Calculated properties

crystal  space group  case  theory  remark  total magnetic moment per atom [μB per atom]  expt.
SrCaMn<sub>4</sub>P<sub>4</sub>  Cmmm  -  r2SCAN  doubtful: it relaxed to a cell whose proportions differ from the given one's by over 8%  0.81  -
VAu5  P2/m  +1.5% biaxial strain in the (001) plane  vdW-DF2  -  0.00  -
Pb<sub>2</sub>CrO<sub>4</sub>  I4/mmm  -  LDA+U  -  0.29  -
TiFe<sub>4</sub>S<sub>4</sub>  I4/m  -  r2SCAN  doubtful  1.38  -
La<sub>2</sub>CrMoO<sub>8</sub>  C2  -  PBEsol  -  0.17  -
SrPdNi4  P-6m2  -  PBEsol+SOC  -  0.35  -
MgSc<sub>3</sub>Mn<sub>2</sub>  P4/mmm  -  WC  -  0.51  -
MgScCo4  F-43m  -  OFR2  -  0.79  -
Rh<sub>2</sub>Co<sub>3</sub>Ni  C2/m  +1% axial strain in the [001] direction  HSE06  -  1.55  -
ErLuV2O8  No. 82  -  DD-RSH-CAM  -  0.25  -
MgNiO2  I41/amd  -1% biaxial strain in the (001) plane  OFR2  not the ground state  0.50  -
PbRuTeO6  P312  -2% biaxial strain in the (0001) plane  PBEsol  -  0.22  -
CdAg2Ce  #225  lattice fixed to that of CeAg2In  PBEsol+SOC  -  0.16  -
NdHI<sub>2</sub>  P6<sub>3</sub>/mmc  -  r²SCAN+SOC  -  0.75  -
CrWF6  R-3  -  HSE06  -  0.00  -
LiRhF<sub>6</sub>  R-3  -  PBEsol+SOC  -  0.25  -
L10 FePt  P4/mmm  +3% strain along [100], no Poisson relaxation  PBEsol  -  1.65  unstrained FePt (P4/mmm): net moment 1.7 μB/atom
rutile VO<sub>2</sub>  -  (110)-plane biaxial strain: +1.5%, cell clamped out of plane  r2SCAN  -  0.33  -
CrAu3  Pm-3m  -  WC  -  1.12  -
Ni<sub>5</sub>Ag  P4/mmm  cell parameters taken from Pd<sub>5</sub>Ag  LDA (VWN)  doubtful: a control may not isolate what it is meant to, or may not be quite as described  0.54  -
cubic BaFeO<sub>3</sub>  Pm-3m  +1.2% (111) biaxial strain  LAK  -  0.81  unstrained BaFeO3 (cubic perovskite, Pm-3m): saturation moment per atom 0.7 μB (powder, in a saturating field, magnetisation)
SrCuFeB<sub>2</sub>  I-4m2  -  r2SCAN  -  0.18  -
L10 MnPd  P4/mmm  +3% uniaxial strain along [001], other dimensions held  HSE06  -  0.00  -
stannite Cu2MnSnS4  I-42m  +1.5% biaxial strain in the (110) plane  PBEsol  -  0.60  unstrained Cu2MnSnS4 (I-42m): saturation moment per atom 0.5875 μB (in a saturating field, 1.4 K, vibrating-sample magnetometry)